Formula	Symmetry	Method	Result	observed
orthorhombic Ag<sub>2</sub>CrO<sub>4</sub>	-	MS2	lattice constant a 10.002 Å; lattice constant b 6.952 Å; lattice constant c 5.501 Å	a = 10.063, b = 7.029, c = 5.54 Å (on the paper's own axes)
Li<sub>2</sub>Pt<sub>3</sub>B	P4<sub>3</sub>32	optB88-vdW	lattice constant a 6.841 Å	a = 6.755 Å
Ba2V2Te2O11	P21/m	HSEsol	lattice constant a 7.448 Å; lattice constant b 7.606 Å; lattice constant c 9.509 Å; cell angle β 93.83 degrees	-
rock salt ThN	Fm-3m	B3LYP	lattice constant a 5.205 Å	a = 5.16 Å